| formula | space group | system | functional | remark | result | experimental value |
|---|---|---|---|---|---|---|
| V2Nb3N5 | I4/mmm | -1.5% (001) biaxial strain | PBEsol | - | out-of-plane strain normal to (001) 1.028 % | - |
| silver | - | - | SCAN | doubtful | DOS near E_F (about ±0.2 eV) 0.256 states/eV per atom; avg. Fermi velocity v_F 14.71 10⁵ m/s; E − E(P63/mmc) 2.84 meV atom⁻¹ | - |
| TiO2 | P42/nmc | - | SevenNet-0 (machine-learned potential) | - | average volume per atom 10 Å³/atom | TiO2 (P42/mnm): volume = 10.39 Å³/atom (300 K, diffraction) |
| AgRu | P4/mmm | - | PBE | - | lowest zone-center optical phonon frequency (negative if imaginary) 118.2 cm^-1 | - |
| M'-type yttrium tantalate | - | under uniaxial strain of +1.6% in the [100] direction | PBE | - | average volume per atom 13 Å³/atom | unstrained YTaO4 (P2/c): volume = 12.21 Å³/atom (diffraction) |
| Ge3Si7 | Imm2 | +1.6% biaxial strain in the (001) plane, other dimensions held | PBEsol | doubtful | ΔE vs. the undeformed cell 6.487 meV atom⁻¹ | - |
| Sc5Zr3Si8 | C2 | - | PBE | - | computed band gap 0.0 eV | - |
| AlAuSSe | Pmm2 | - | PBE+D3(BJ) | - | formation energy from the elements -0.3 eV per atom | - |
| ordered LiTa0.5Nb0.5O3 | R-3 | +2% axial strain along [1-100] at fixed cross-section | PW91 | doubtful | effective mass of electrons 0.60 mₑ | - |
| PbGeAs2 | - | two-dimensional (2D) nanosheet | PBE+D3(BJ) | doubtful | E_vac − E_CBM 3.9 eV | - |
| CuAu-ordered Ga0.5Al0.5N | - | - | LDA | - | ρ_calc 4.886 g/cm^3; mean NN distance 1.890 Å; a-axis lattice constant 3.111 Å; cell parameter along the c axis 4.379 Å; shortest Ga–X distance (X any atom) 1.929 Å | - |
| CrW3CN3 | P3m1 | - | PET-OMat-S (machine-learned potential) | - | shear modulus (VRH average) 172.4 GPa; aggregate Young's modulus Y (VRH) 442.6 GPa; C11 604.5 GPa; C12 195.6 GPa; C13 190.0 GPa; C33 714.3 GPa | - |
| Pb2GeSe3 | P3m1 | P3m1 order with 33% unlike pairs | PET-MAD-S 1.6 (machine-learned potential) | - | formation energy from the elements -0.5 eV per atom | - |
| ordered CdSe0.5Te0.5 | P3m1 | - | r2SCAN | without LO-TO splitting | highest Γ-point phonon frequency 174 cm^-1 | - |
| SnHfSrPbO6 | Pmmm | external pressure of 3 GPa | MACE-MPA-0 (machine-learned potential) | - | lowest zone-center optical phonon frequency (negative if imaginary) -149.0 cm^-1 | - |
| Sn2Cu3Ag3 | P-6m2 | under uniaxial strain of +1.2% in the [1-100] direction | MACE-MPA-0 (machine-learned potential) | - | ΔE vs. the undeformed cell 0.361 meV atom⁻¹; uniaxial normal stress (compression negative) 0.552 GPa | - |
| ordered MgS0.25Se0.25Te0.5 | P4/mmm | - | SevenNet-l3i5 (machine-learned potential) | - | K_0 51 GPa | - |
| AlB4N5 | R3m | - | GFN1-xTB (tight binding) | doubtful | hole effective mass (harmonic mean over directions) 2.751 mₑ | - |
| VHfN2 | P4/mmm | FM spin arrangement | r²SCAN+rVV10 | doubtful | magnetic moment 0.5 μB/atom | - |
| ordered In0.5Al0.5As | F-43m | - | PBE+rVV10L | - | computed smallest direct gap 0.641 eV | - |
| ZrCu | Pm-3m | - | PBE | - | avg. Fermi velocity v_F 3.044 10⁵ m/s; spin polarisation near the Fermi level -9.98 %; shear modulus (VRH average) 29.10 GPa; aggregate Young's modulus Y (VRH) 81.02 GPa; C11 143.9 GPa; C12 115.6 GPa | ZrCu (amorphous): shear modulus = 31.3 GPa, Young's modulus = 85 GPa (melt-spun metallic glass ribbon) |
| ordered GaP0.6As0.4 | R3m | - | LDA | - | hole effective mass (harmonic mean over directions) 0.122 mₑ | - |
| GeBiSbS4 | - | two-dimensional (2D) nanosheet | PBEsol | doubtful | E_vac − E_CBM 6.0 eV | - |
| Bi4AlCdSr2 | I-4m2 | lattice fixed to that of Sr2CdInBi4 | LAK | - | DOS near E_F (about ±0.2 eV) 0.256 states/eV per atom | - |
| Heusler InAg2Li | - | - | PBE | - | lowest zone-center optical phonon frequency (negative if imaginary) 87.76 cm^-1 | - |
| Zr3Si5C8 | P3m1 | - | SevenNet-l3i5 (machine-learned potential) | - | average volume per atom 13 Å³/atom | - |
| ReSeTe | P-6m2 | - | PBE+D3(BJ) | - | DOS near E_F (about ±0.2 eV) 0.855 states/eV per atom; spin polarisation near the Fermi level 13.34 %; largest on-site spin moment 0.536 μB | - |
| Zn6SeS2Te3 | P31m | -1.6% (0001) biaxial strain | PBEsol | - | average volume per atom 23 Å³/atom | - |
| ZrSn3S6Te2 | Cm | +3.6% biaxial strain in the (001) plane | PBE | - | maximum distance from Zr to its first-shell neighbors 2.598 Å; out-of-plane strain normal to (001) -1.316 % | - |
| Pb3SSeTe | P3m1 | - | MACE-MPA-0 (machine-learned potential) | - | shear modulus (VRH average) 21.55 GPa; aggregate Young's modulus Y (VRH) 55.34 GPa; C11 69.89 GPa; C12 25.11 GPa; C13 33.37 GPa; C33 60.72 GPa | - |
| Pb4Na9 | Cmcm | - | PBEsol | - | DOS near E_F (about ±0.4 eV) 0.292 states/eV per atom | - |
| AuCr2 | I4/mmm | - | r2SCAN | doubtful | formation energy from the elements 0.5 eV per atom | - |